ordered SnReS3.5Se0.5 in P3m1, +2% (0001) biaxial strain by PBE+D3(BJ) -> lattice strain perpendicular to the (0001) planes -0.802 %
Ce3InO in Pm-3m by r2SCAN+rVV10 -> magnetic moment 0.63 μB/atom
CuH2OCl in Cmcm by PBE (remark: doubtful: it includes the strain energy of another functional's geometry) -> formation energy -0.65 eV/atom
Zr2BiKO6 in I-42m by r2SCAN (remark: doubtful) -> formation energy -2.78 eV/atom
wurtzite InP in P63mc by GFN1-xTB (tight binding) -> transverse elastic wave velocity in the polycrystal 2.378 km/s, elastic-constant Debye temperature TD 265.6 K [lab value: InP (F-43m): transverse speed of sound = 3.08 km/s; InP (zincblende, F-43m): Debye temperature = 321 K (0 K)]
fluorite PrO2 in Fm-3m, at 12 GPa by PBEsol+U -> lowest ω_opt(Γ) (< 0 if imaginary) 298.7 cm^-1
perovskite SnCdO3 by PBE+D3(BJ) (remark: doubtful: it includes the strain energy of another functional's geometry) -> total-energy difference E − E_Cm -85.99 meV atom⁻¹
ordered Hf0.4Zr0.4Ti0.2N in Immm, -1% (010) biaxial strain by r2SCAN -> calculated electronic band gap 0.00 eV
ordered Cd0.4Zn0.6O in Imm2 by SevenNet-l3i5 (machine-learned potential) -> formation energy -1.24 eV/atom
Ge2InSbSe5 in R3m by r2SCAN+rVV10 -> formation energy -0.33 eV/atom
MoSi2-type Hf2Cu in I4/mmm by PBE -> density 12.38 g/cm3, ⟨dNN⟩ 2.849 Å, length of lattice vector a 3.176 Å, unit cell dimension c 11.19 Å, average distance from the Cu site to its 8 nearest neighbors 2.849 Å [lab value: a = 3.164, c = 11.153 Å (C11b)]
ordered Mg0.2Cd0.2Hg0.6Te in Imm2 by PBEsol (remark: without LO-TO splitting) -> top zone-centre optical mode 258 cm^-1
TiC in P63/mmc by GFN1-xTB (tight binding) -> atomic volume 11.6 Å³ per atom [lab value: TiC (Fm-3m): volume = 10.13 Å³/atom (diffraction)]
AgSbCl4 in C2/m by PBE0 -> calculated electronic band gap 3.59 eV
ScAlO3 in R3m by PBEsol -> atomic volume 10.1 Å³ per atom [lab value: ScAlO3 (Pnma): volume = 9.30 Å³/atom (diffraction)]
Al2NP in P3m1, ε_biax = +2% in the (0001) plane, all other strains zero by r2SCAN (remark: doubtful: the gap is so narrow that the bands may be crossed or inverted) -> calculated direct gap Eg,dir 0.039 eV